We ran RPA@r2SCAN on VWZn in P3m1, no. 156 and found that its formation enthalpy is 0.16 eV/atom.
When BeZrIrAl in P-43m, no. 215 is calculated with LAK, the formation enthalpy is -0.58 eV/atom.
When Au2AlBSe4 in I-4 is calculated with HSE06, the formation enthalpy is -0.30 eV/atom.
When Hf2ZrVSe8 in C2/m, no. 12 is calculated with r2SCAN+rVV10, the formation enthalpy is -1.33 eV/atom.
We ran PBEsol on Cd2HgSe3 in I4/mmm and found that its formation enthalpy is -0.34 eV/atom.
When InSnCrCl6 in P3, no. 143 is calculated with N12 (remark: doubtful: it includes the strain energy of another functional's geometry), the formation enthalpy is -0.93 eV/atom.
When Fe2S3 in C2/m, no. 12 is calculated with r2SCAN (remark: doubtful), the formation enthalpy is -0.35 eV/atom.
Experimentally, PbV2O6 (Pnma) has a formation enthalpy of -2.121 eV/atom (room-temperature solution calorimetry). We ran rMS-RPBEl on PbV2O6 in P-31m (remark: doubtful: it includes the strain energy of another functional's geometry) and found that its formation enthalpy is -1.89 eV/atom.
We ran PBEsol on Au4MnNiGe2S8 in Amm2, no. 38 and found that its formation enthalpy is -0.15 eV/atom.
We ran PET-MAD-S 1.6 (machine-learned potential) on Mo3B2 in P4/mbm, no. 127 and found that its formation enthalpy is -0.40 eV/atom.
When WCuAl in Imma is calculated with HSE06, the formation enthalpy is -0.06 eV/atom.
We ran HSE06 on PbLiSeF in P4/nmm, no. 129 and found that its formation enthalpy is -1.54 eV/atom.